Simulation summary

Cl₂NbS₂ [C2/m] by optB86b-vdW → formation energy per atom -1.20 eV per atom
HfO₈Sn₃ [Cmmm] by r2SCAN → formation energy per atom -2.33 eV per atom
B₁₀GaHg₂Sc₂Ta₃ [P3m1] by r2SCAN → formation energy per atom -0.60 eV per atom
BiCaMoNaO₆ [P2₁] by r2SCAN → formation energy per atom -2.19 eV per atom
BaNb₈O₁₄ [P3̄m1] by r2SCAN → formation energy per atom -2.72 eV per atom
layered FeLiO₂ [R3̄m] by r²SCAN+U → formation energy per atom -1.92 eV per atom [measured: FeLiO2 (alloy, Fm-3m): formation enthalpy -750.7 kJ/mol (solution calorimetry)]
Al₃LuMgS₄Te₃ [P3̄m1] by HSE06+D3 → formation energy per atom -1.20 eV per atom
Hf₃N₄ [Fd3̄m] by r2SCAN → formation energy per atom -1.86 eV per atom
Ag₂Ge₁₃O₂₄ [P2/m] by r2SCAN → formation energy per atom -1.65 eV per atom
AuHf₃N₂ [P6₃/mmc] by r2SCAN → formation energy per atom -1.39 eV per atom
BaO₁₂Ru₆ [P4/n] by r2SCAN → formation energy per atom -1.37 eV per atom
K3NaNi4Si4O14 [P312] by r²SCAN+U → formation energy per atom -2.29 eV per atom
BiCs₂GaGeSe₃ [P1̄] by PBEsol → formation energy per atom -0.66 eV per atom
Ca5O4Te [P21/m] by r2SCAN → formation energy per atom -2.79 eV per atom
B₂O₆ZnZr [R3̄] by HSE06 → formation energy per atom -2.62 eV per atom
GaInO₆Te [P3̄1c], spin polarisation off by r²SCAN+rVV10 → formation energy per atom -1.55 eV per atom